Simulation summary

Calculations on AgAlS2 [P3m1] with DFT-PBE yield a volume of 18.7 Å³/atom. Experiment gives AgAlS2 (P3m1) a volume of 18.14 Å³/atom (diffraction).
With r2SCAN+rVV10, we obtain for triclinic LiClO₄·H₂O [P1, #1] a volume of 11.9 Å³/atom.
With r2SCAN+rVV10, we obtain for orthorhombic BaLu₂S₄ [Amm2, #38] a volume of 26.8 Å³/atom. Experiment gives BaLu2S4 (Pnma) a volume of 24.44 Å³/atom (293 K, diffraction).
Calculations on orthorhombic NbPSe [Immm, #71] with r2SCAN+rVV10 yield a volume of 17.4 Å³/atom. Measurements on it find a volume of 17.15 Å³/atom (diffraction).
With DFT-r2SCAN, we obtain for CoNiBe2 [P4/mmm] a volume of 8.5 Å³/atom.
Calculations on FeO(OH) [I212121] with r2SCAN+U yield a volume of 15.1 Å³/atom. As measured, FeO(OH) (Cmc21) has a volume of 9.31 Å³/atom (diffraction).
Calculations on tetragonal FePt₂V [P4/mmm, #123] with DFT-PBE yield a volume of 14.1 Å³/atom.
Calculations on monoclinic BCuPbS₃ [C2/m, #12] with DFT-r2SCAN yield a volume of 22.4 Å³/atom.
With DFT-r2SCAN, we obtain for PaRh2Ga [P63/mmc] a volume of 17.8 Å³/atom.
Calculations on orthorhombic PdPtS₂ [Pmmm, #47] with DFT-r2SCAN yield a volume of 18.8 Å³/atom.
With DFT-PBE, we obtain for cubic Ir₃La₄ [I4̄3d, #220] a volume of 26.1 Å³/atom.
Calculations on orthorhombic NiP₃Si₂ [Imm2, #44] with DFT-PBE yield a volume of 17.5 Å³/atom.
With HSEsol, we obtain for monoclinic CuPS [Cc, #9] a volume of 16.9 Å³/atom.
Calculations on Ba3In2O5Cl2 [I4/mmm] with DFT-PBE yield a volume of 19.5 Å³/atom. As measured, Ba3In2O5Cl2 (I4/mmm) has a volume of 18.64 Å³/atom (diffraction).
With r2SCAN+rVV10, we obtain for NaCu4Si2 [R-3m] a volume of 15.2 Å³/atom.
Calculations on orthorhombic CdMn₃S₄ [Pmn2₁, #31] with r2SCAN+rVV10 yield a volume of 22.1 Å³/atom.
With DFT-HSE06, we obtain for monoclinic Ca₃O₉Tl₄ [C2/m, #12] a volume of 13.8 Å³/atom.
With DFT-r2SCAN, we obtain for Be2ScF7 [Immm] a volume of 19.1 Å³/atom.
With r2SCAN+U, we obtain for orthorhombic CsHMnO₃ [Cmcm, #63] a volume of 14.2 Å³/atom.
Calculations on tetragonal Au₂Gd₃In₃Pd₄ [I4/mmm, #139] with DFT-r2SCAN yield a volume of 20.2 Å³/atom.
Calculations on cubic FeO₄V₂ [Fd3̄m, #227] with r2SCAN+U yield a volume of 10.9 Å³/atom. Experimentally, it has a volume of 10.79 Å³/atom (diffraction).
Calculations on trigonal LiRh₄S₈ [P3̄m1, #164] with DFT-r2SCAN yield a volume of 17.2 Å³/atom.
With r2SCAN+rVV10, we obtain for orthorhombic Cd₅Cl₂Hg₂S₆ [Imm2, #44] a volume of 26.0 Å³/atom.
With DFT-r2SCAN, we obtain for rhombohedral Co₁₅La₂Mn₂ [R3̄m, #166] a volume of 13.4 Å³/atom.